DFT results

SnGdC (P4/nmm), on the lattice of GdSnO by MACE-MPA-0 (machine-learned potential) -> lowest Γ-point phonon frequency excluding acoustic modes (imaginary reported as negative) -76.82 cm-1
BaMg3O4 (Pm-3m) by vdW-DF2 (remark: doubtful: the cell and its end members may not have kept one structure) -> ΔH<sub>mix</sub> relative to MgO (Fm-3m) and BaO (Fm-3m) 646.9 meV atom⁻¹
ordered Ga<sub>0.5</sub>Al<sub>0.5</sub>Sb (P2/m) by DFT-LDA (remark: doubtful: it includes the strain energy of another functional's geometry) -> formation energy per atom -0.01 eV per atom
Au<sub>3</sub>Cd<sub>2</sub>Si (R-3m), on the lattice of Cd2Ni3Si by SevenNet-0 (machine-learned potential) -> lowest Γ-point phonon frequency excluding acoustic modes (imaginary reported as negative) -118.6 cm-1
NbTl<sub>2</sub>RbSe<sub>4</sub> (I-42m), at 2 GPa by r2SCANh -> theoretical direct gap E<sub>g</sub>,dir 2.586 eV
ordered Mg<sub>0.8</sub>Hg<sub>0.2</sub>O (I4/m) by rSCAN (remark: doubtful: it includes the strain energy of another functional's geometry) -> formation energy per atom -2.38 eV per atom
S (P3221), +0.75% uniaxial strain along [0001] by DFT-LDA (remark: doubtful: it relaxed to a cell whose proportions differ from the given one's by over 8%) -> elastic strain energy 0.531 meV atom⁻¹, uniaxial stress (+ tensile, − compressive) 1.061 GPa
ScNi4Ga (F-43m) by DFT-LDA -> density of electronic states g(E) within roughly 0.2 eV on either side of the Fermi level 0.717 states/eV per atom
Ag<sub>2</sub>AcBSe<sub>4</sub> (I222) by r2SCAN meta-GGA -> crystal density 6.932 g/cm^3, average nearest-neighbor distance 2.352 angstrom, cell length a 6.872 angstrom, unit-cell edge length b 6.948 angstrom, c-axis lattice parameter 7.721 angstrom, average Se nearest-neighbor distance 2.074 angstrom
MgSiS<sub>3</sub> (R-3) by GW (G0W0@r2SCAN) -> theoretical bandgap energy 2.98 eV
mercury(II) cyanamide (I-42d) by PET-OMat-S (machine-learned potential) -> mean atomic volume 17.6 Å3/atom; vs expt.: HgCN2 (P21/c): volume = 15.25 Å³/atom (diffraction)
zincblende zinc(II) selenide by RPA@r2SCAN -> formation energy per atom -0.90 eV per atom; vs expt.: formation enthalpy = -163 kJ/mol (298 K)
ordered BeS<sub>0.5</sub>Se<sub>0.5</sub> (I-42d) by r2SCAN meta-GGA -> lowest Γ-point phonon frequency excluding acoustic modes (imaginary reported as negative) 167.0 cm-1, one-third of the trace of the high-frequency dielectric tensor 5.287, static refractive index n(0) averaged over directions 2.299, signed birefringence (n<sub>ε</sub> − n<sub>ω</sub>) 0.000
CdKSbCl<sub>6</sub> (P312), -3% biaxial strain in the (0001) plane, other dimensions held by DFT (PBEsol) -> elastic strain energy 8.896 meV atom⁻¹, ⟨σ<sub>∥</sub>⟩ (tension positive) -1.662 GPa
Y<sub>3</sub>SbAsSe (C2) by HSE06 hybrid DFT -> theoretical bandgap energy 0.00 eV
AuAg<sub>2</sub>Pt (P4/mmm) by LAK -> density of electronic states g(E) within roughly 0.4 eV on either side of the Fermi level 0.300 states/eV per atom
BiAg<sub>2</sub>AsO<sub>6</sub> (C2), +2.4% uniaxial strain along [100], other dimensions held by r2SCAN meta-GGA (remark: without LO-TO splitting) -> highest phonon wavenumber at q = 0 (without LO–TO splitting) 631 cm-1
TiSiO4 (P2/c) by HSE06 hybrid DFT -> theoretical direct gap E<sub>g</sub>,dir 4.298 eV
LaNiZnGe (R3m) by DFT (PBEsol) -> mean atomic volume 19.1 Å3/atom
ordered Mn<sub>3</sub>Al<sub>0.5</sub>Ga<sub>0.5</sub>N (Fm-3m) by optB88-vdW -> formation energy per atom -0.42 eV per atom
Cd<sub>2</sub>B (P-3m1) by HSE06 hybrid DFT -> formation energy per atom 0.27 eV per atom
AlSb (P63/mmc), +2% biaxial strain in the (0001) plane by DFT (PBEsol) (remark: without LO-TO splitting) -> highest phonon wavenumber at q = 0 (without LO–TO splitting) 304 cm-1; vs expt.: unstrained AlSb (F-43m): highest zone-centre phonon = 319 cm⁻¹ (infrared reststrahlen reflectivity)
Ir<sub>3</sub>Cr (Pm-3m) by optB86b-vdW -> theoretical bandgap energy 0.00 eV
AuCa<sub>3</sub>N (Pm-3m), -2.4% uniaxial strain along [001] by DFT (PBEsol) -> mean atomic volume 21.4 Å3/atom; vs expt.: unstrained AuCa3N (Pm-3m): volume = 22.42 Å³/atom (diffraction)